First-principles data

tetragonal Mg₂Cd₃Sn₃O₈ (magnesium cadmium tin oxide) (P4mm) was studied in HSE03, where its calculated energy band gap equals 0.00 eV.
rhombohedral Mg₂AsI (R3m) was studied in GW (G0W0 from PBE), where its calculated energy band gap equals 1.73 eV.
cubic ZrSiO₄ (F4̄3m) was studied in B3LYP, where its calculated energy band gap equals 6.67 eV. When ZrSiO4 (body-centred tetragonal, I41/amd) is measured, the band gap is 6.5 eV (approximate experimental value).
Within PBEsol, hexagonal diamond Si (P6₃/mmc) (under uniaxial strain of +1.2% in the [11̄00] direction) is found to have a calculated energy band gap of 0.17 eV. Experimentally, unstrained Si (4-layer polytype, P63/mmc) has a band gap of 1.2 eV (optical transmission).